Experimentally, BeSO4 (I-4) has a volume of 11.59 Å³/atom (diffraction).
Q: What does DFT (r2SCAN) give for beryllium sulfate (BeSO4) in I-4, #82?
A: The average volume per atom is 11.6 Å3/atom.